First-principles data

GaSe [Fm-3m]
functional: HSE06 hybrid DFT
remark: without LO-TO splitting
ω$_{max}$(Γ): 77 cm-1
lab value: GaSe (P-6m2): highest zone-centre phonon = 306 cm⁻¹ (Raman)